Nb2V2C3 (space group C2/m), (0 0 1)-oriented surface, film thickness 5.0 Å by r²SCAN -> calculated band gap 0.00 eV
post-perovskite magnesium metagermanate by LDA -> calculated widest gap near the Fermi level 2.766 eV, calculated gap between filled and empty levels 2.766 eV; vs experiment: MgGeO3 (Pbca): optical gap = 5.68 eV (polycrystal, 295 K, diffuse reflectance)
SnGe3SSe3 (space group Pm) by GGA-PBEsol -> volume 22.4 Å³/atom
Ta2Mo4BC3 (space group Amm2) by TM -> calculated band gap 0.00 eV
Ag4TeSe5 (space group I4/m), (1 1 0)-oriented surface, film thickness 12.3 Å by r²SCAN+SOC -> work function 4.95 eV
BiAlTe3 (space group P21/m), (010) surface, 16.6 Å film by GGA-PBEsol -> mean distance to the nearest neighbour 2.732 Å, distance between the film's outermost nuclei 15.79 Å, shortest distance between two atoms 2.567 Å
Mn2FePtNi2 (space group P4mm) by r²SCAN -> net moment 2.15 μB/atom
Tl2HSBr, thin (100)-oriented layer, roughly 12 angstroms thick, using the ordered phase's crystallographic axes, outermost thallium atoms replaced by indium by HSEsol -> electron affinity 2.99 eV
hexagonal GeSb4Te7 (space group P-3m1), Co substituting for Ge, 1 in 4 by HSE (remark: doubtful: the moment doesn't fit the electron count, so bands are partly filled on this k-mesh) -> calculated widest gap near the Fermi level 0.468 eV, calculated gap between filled and empty levels 0.000 eV, net spin moment of the cell 2.5 μB, largest spin moment on one atom 1.837 μB; vs experiment: GeSb4Te7 (amorphous): optical gap = 0.5 eV (film, optical transmission)
fergusonite LaNbO4 (space group C2/c), Se substituting for O (site 2 of 2), 1 in 16 by MACE-MPA-0 (machine-learned potential) -> substitution energy 4.41 eV
La6GeTe5 (space group C2/m), (0 1 0)-oriented surface, film thickness 20.2 Å by GGA-PBEsol -> density of states within about 0.2 eV of the Fermi level 0.561 states/eV per atom
VAu (space group P21/m) by HSE (remark: doubtful: it includes the strain energy of another functional's geometry) -> energy of formation 0.00 eV/atom
NbVO5 (space group P21/m) by HSE06+D3 -> volume 12.3 Å³/atom
cesium silicofluoride (space group Fm-3m) by GGA-PBEsol -> energy of formation -3.22 eV/atom; vs experiment: formation enthalpy = -2801 kJ/mol (298 K)
huntite-type ErAl3B4O12, neutral vacant B site (site 2 of 2), 40-atom supercell by TASK -> net spin moment of the cell 9 μB, largest spin moment on one atom 2.918 μB
Y3TaO7 (space group Cmcm), Hf on the Y site (8-fold site), substitution level 1/12 by HSE -> substitution energy 2.65 eV
SrAuBi (space group P63mc), (11-20) surface, 9.6 Å film by PET-OMat-S (machine-learned potential) -> surface energy 0.50 J/m2
PtCu3 (space group Pm-3m), Na on the Pt site, substitution level 1/8 by GGA-PBEsol -> density of states within about 0.4 eV of the Fermi level 0.396 states/eV per atom
YFeB (space group P4/nmm), (1 0 1)-oriented surface, film thickness 12.7 Å by GGA-PBEsol -> mean distance to the nearest neighbour 2.236 Å, distance between the film's outermost nuclei 11.49 Å, shortest distance between two atoms 1.917 Å
Ni3InSnSe2 (space group R-3m), neutral Sn on the Ni site, 28-atom supercell by PBEsol+DMFT -> largest lasting moment of a d shell in the paramagnet 0.093 μB, largest instantaneous moment of a d shell 0.979 μB
C2N2H5Cl (space group Cmc21), two-dimensional structure, 3-layer slab by HISS -> mean electron mass 2.74 m_e
CaHgBr2 (space group R-3m) by GGA-PBEsol -> elastic Debye temperature 98.37 K
β-tellurium(VI) oxide, P on the Te site, substitution level 1/8 by MACE-MPA-0 (machine-learned potential) -> substitution energy -0.24 eV
Pt2CuAl2 (space group P4/mbm), Au on the Pt site, substitution level 1/12 by r²SCAN+rVV10 -> substitution energy 1.53 eV